| Crystal | Symmetry | Case | Method | Remark | Result | measured |
|---|---|---|---|---|---|---|
| InAlO3 | #155 | - | DFT (PBE) | doubtful: it includes the strain energy of another functional's geometry | ΔE_f -2.15 eV per atom | - |
| HfMoO5 | C2 | - | DFT (PBEsol) | doubtful | hole effective mass m_h* harmonically averaged over directions 2.771 m_0 | - |
| Heusler MgNi2In | #225 | -1.5% (001) biaxial strain | DFT (r2SCAN) | doubtful: it includes the strain energy of another functional's geometry | energy relative to the unstrained structure -0.604 meV/atom | - |
| α-BeCl2 | Ibam | +1.2% biaxial strain in the (001) plane | rVV10 | - | calculated smallest direct gap 6.411 eV | - |
| InGaSe3 | #194 | - | PBE+D3(BJ) | - | calculated electronic band gap 0.00 eV | - |
| Na5CoSO2 | #123 | -0.5% (001) biaxial strain | revTPSS | - | calculated electronic band gap 0.87 eV | - |
| elemental silicon | - | - | modified Tersoff (force field) | - | cell volume per atom 20.1 Å^3/atom | volume 20.02 Å³/atom (diffraction) |
| Cs2AgBiBr6 | Fm-3m | -1.5% uniaxial strain along [111] | GLLB-SC | doubtful | CBM effective mass 0.30 m_0 | - |
| GeBi4Te7 | P-3m1 | -2.25% uniaxial strain along [1-100] | rVV10 | - | cell volume per atom 34.5 Å^3/atom | - |
| Cs2CuAlCl6 | P-3m1 | - | DFT (LDA) | doubtful: it includes the strain energy of another functional's geometry | ΔE_f -1.73 eV per atom | - |
| Ga3P2As | Cm | - | GFN1-xTB (tight binding) | - | cell volume per atom 22.9 Å^3/atom | - |
| GaIn2BN4 | Pm | - | DFT (PBE) | - | cell volume per atom 12.4 Å^3/atom | - |
| MoSeTe | #160 | - | optB88-vdW | - | CBM effective mass 0.61 m_0 | - |
| lutetium orthoaluminate | #74 | - | DFT (PBEsol) | - | cell volume per atom 9.9 Å^3/atom | - |
| ordered In0.5Al0.5N | #26 | - | PET-OMat-S (machine-learned potential) | - | total energy with respect to the P3m1-ordered phase -81.53 meV/atom | - |
| SnSiO4 | C2 | - | DFT (PBEsol) | - | unit-cell edge length a 5.243 angstrom; b lattice parameter 9.297 angstrom; unit cell dimension c 8.909 angstrom; ρ 3.224 g/cc; mean NN distance 1.705 angstrom; conventional unit cell angle β 90.78 ° | - |
| CuFeV2O7 | #5 | - | DFT (PBE) | - | magnetization M 0.45 μB per atom | - |
| NbMoSe3Te | - | free-standing 2D crystal | PET-OMat-S (machine-learned potential) | - | ΔE_f -0.66 eV per atom | - |
| NbReGe2Si2 | #8 | +1% (001) biaxial strain | DFT (PBEsol) | - | average DOS within approximately ±0.2 eV of the Fermi level 0.260 states/eV per atom; energy relative to the unstrained structure 3.484 meV/atom; mean biaxial stress (tension positive) 3.998 GPa | - |
| cubic perovskite rubidium magnesium trifluoride | #221 | - | WC | - | calculated electronic band gap 7.17 eV | - |
| LiNi2Sn | #225 | - | DFT (PBEsol) | - | elastic stiffness c44 79.31 GPa; Poisson's ratio from the Hill-averaged bulk and shear moduli 0.392 | - |
| zirconium(III) nitride | #187 | - | MACE-MPA-0 (machine-learned potential) | - | cell volume per atom 12.4 Å^3/atom | ZrN (Fm-3m): volume 11.99 Å³/atom (diffraction) |
| Ga2B2N3P | #8 | - | RPBE | - | hole effective mass m_h* harmonically averaged over directions 0.461 m_0 | - |
| ordered MoSe0.5Te1.5 | - | free-standing 2D crystal, both in-plane lattice constants changed by +3% | optB86b-vdW | - | average DOS within approximately ±0.2 eV of the Fermi level 0.314 states/eV per atom | - |